{"compound": "TiZrB4", "space_group": "Immm, No. 71", "method": "PET-OMat-S (machine-learned potential)", "excess enthalpy over a mechanical mixture of P6/mmm TiB2 and P6/mmm ZrB2 [meV/atom]": 45.42}
{"compound": "Al4GaP2Sb3", "space_group": "R3m, No. 160", "system": "(11-20) face, 6.2-Å-thick slab", "method": "PBEsol", "workfunction [eV]": 5.01}
{"compound": "HfO2 (hafnia)", "space_group": "P4_2/nmc, No. 137", "system": "(100) face, 5.3-Å-thick slab", "measured": "HfO2 (phase not stated): electron affinity = 2.5 eV", "method": "LDA", "electron affinity (EA) [eV]": 2.46}
{"compound": "Mg3Zn2O5", "space_group": "C2/m", "method": "PBEsol", "volume per atom [Å³/atom]": 9.5}
{"compound": "CoRuV2Ge2", "space_group": "Pmn2_1, No. 31", "system": "(100) face, 9.4-Å-thick slab", "method": "PBEsol", "mean NN distance [Å]": 2.326, "vertical distance between the film's topmost and bottommost nuclei [Å]": 9.358, "minimum atomic pair distance r_min [Å]": 2.199}
{"compound": "Cs2PdCl4 (cesium tetrachloropalladate(II))", "space_group": "P4/mmm, No. 123", "method": "PBE", "calculated largest Eg near the Fermi energy [eV]": 1.869, "calculated gap between the highest occupied and lowest unoccupied levels [eV]": 1.653}
{"compound": "NbHfN2", "space_group": "P4/mmm, No. 123", "method": "PBEsol", "ω_max(Γ) of the simulation cell [cm⁻¹]": 527.2}
{"compound": "CuFeMn2O6", "space_group": "R3", "system": "neutral Cu vacancy, 40-atom cell", "method": "WC", "calculated gap between the highest occupied and lowest unoccupied levels [eV]": 0.000}
{"compound": "scheelite-type PbWO4", "space_group": "I41/a", "measured": "optical gap = 3.8 eV (Urbach fit of room-temperature absorption edge)", "method": "HSE06@PBE", "calculated band gap Eg [eV]": 4.52}
{"compound": "ZnAu3", "space_group": "Pm-3m, No. 221", "method": "PBEsol", "calculated band gap Eg [eV]": 0.00}
{"compound": "Pd2SiGe", "space_group": "Pmc2_1, No. 26", "system": "Al atom occupying a Si lattice site, site fraction 1/8", "method": "PBEsol", "unit cell dimension a [Å]": 3.474, "lattice parameter b [Å]": 6.190, "c-axis length [Å]": 5.661, "avg. dopant–NN distance (8 neighbors) [Å]": 2.649, "volume change per atom [%]": 0.222}
{"compound": "ZnSe", "system": "(10-10) film, about 10 Å thick, with Te for the outermost Se", "method": "PBE", "valence band maximum below the vacuum level [eV]": 4.92}
{"compound": "face-centered cubic indium", "system": "(111) face, 10.7-Å-thick slab", "method": "LDA", "average DOS within approximately ±0.2 eV of the Fermi level [states/eV per atom]": 0.393}
{"compound": "AlGaPAs", "space_group": "P3m1, No. 156", "system": "neutral P antisite on the As site, 36-site supercell, all Δμ = 0 relative to the elemental phases", "method": "PBEsol", "formation energy E_f [eV]": -0.29}
{"compound": "CdAs2 (cadmium diarsenide)", "space_group": "I4_122, No. 98", "system": "neutral As interstitial, 24-atom host supercell, As-rich regime", "method": "vdW-DF-cx", "remark": "doubtful: it includes the strain energy of another functional's geometry", "formation energy E_f [eV]": 1.54}
{"compound": "V2NbHfO8", "space_group": "Pmmm, No. 47", "method": "PBEsol", "average DOS within approximately ±0.4 eV of the Fermi level [states/eV per atom]": 0.519, "spin polarization near the Fermi level [%]": 88.96, "largest single-site spin moment (m_max) [Bohr magnetons]": 1.352}